* AgLi$_{7}$O$_{4}$ (space group #8), at the lattice parameters of NaLi$_{7}$O$_{4}$: HSEsol theoretical smallest direct gap 3.739 eV
* PtCuAl2 (space group Cm): SevenNet-0 (machine-learned potential) lowest optical phonon at the zone centre (negative if imaginary) 95.08 cm⁻¹
* Si$_{5}$C$_{3}$ (space group #6), uniaxially strained by -1% along [100]: r2SCAN density of states within about 0.2 eV of the Fermi level 0.120 states/eV per atom, energy relative to the unstrained cell 1.257 meV/atom, uniaxial stress, positive in tension -3.183 GPa
* Ag2GaAlTe4 (space group I-4): PET-MAD-S 1.6 (machine-learned potential) (remark: without LO-TO splitting) highest zone-center phonon 294 cm⁻¹
* In$_{2}$Ga$_{3}$AlN$_{6}$ (space group #156): GFN1-xTB (tight binding) lowest optical phonon at the zone centre (negative if imaginary) 42.17 cm⁻¹
* MgSe (magnesium selenide) (space group #186): PBE static dielectric constant 7.3
* SnZrNb$_{2}$O$_{8}$ (space group #25), at the lattice parameters of SnZrTi$_{2}$O$_{8}$: PBE (remark: doubtful) density of states within about 0.4 eV of the Fermi level 0.481 states/eV per atom
* TiNb (space group #65), (010) plane strained biaxially by +3%, remaining dimensions unchanged: PBE density of states within about 0.2 eV of the Fermi level 1.871 states/eV per atom, mean Fermi velocity 3.324 10⁵ m/s, energy relative to the unstrained cell 25.28 meV/atom, mean in-plane stress, positive in tension 7.858 GPa
* tetragonal strontium tin oxide (space group #140): r2SCAN+D3(BJ) (remark: doubtful: it includes the strain energy of another functional's geometry) formation energy -2.58 eV per atom
* RuCo (space group #166), [11$\bar{2}$0]–[1$\bar{1}$00] shear strain: +3.6%: PBEsol (remark: not the ground state) density of states within about 0.2 eV of the Fermi level 1.377 states/eV per atom, mean Fermi velocity 4.048 10⁵ m/s, spin polarisation near the Fermi level -8.07 %, largest spin moment on one atom 0.912 μB, energy relative to the unstrained cell 8.632 meV/atom, shear stress 6.361 GPa
* Mo$_{6}$Al$_{7}$ (space group #166), uniaxially strained by -0.8% along [11$\bar{2}$0]: PBEsol lattice constant c 26.34 Å, density 6.690 g/cm³, mean distance to the nearest neighbour 2.530 Å, shortest distance from Al to its first shell of neighbours 2.453 Å, longest distance from Al to its first shell of neighbours 2.982 Å, mean transverse strain 0.179 %
* GaAlP2 (space group R3m), R3m order with 38% unlike pairs: PBE volume 20.9 Å³ per atom
* GaAl2N3 (space group P-3m1): PBE+D3(BJ) density 4.460 g/cm³, mean distance to the nearest neighbour 1.905 Å, lattice constant a 3.299 Å, lattice constant c 13.09 Å, mean distance from the Ga site to its 3 nearest neighbours 1.905 Å
* rorisite (CaFCl): PBE volume 17.7 Å³ per atom; vs measured: volume = 17.23 Å³/atom (diffraction)
* Cd$_{2}$SnSe$_{2}$Te (space group #44): r2SCAN+rVV10 (remark: doubtful: it includes the strain energy of another functional's geometry) formation energy -0.49 eV per atom
* Ta$_{2}$O$_{5}$ (tantalum(V) oxide) (space group #65), +2% strain along [010], no Poisson relaxation: PBE mean distance to the nearest neighbour 1.961 Å, shortest distance from O to its first shell of neighbours 1.936 Å, longest distance from O to its first shell of neighbours 2.278 Å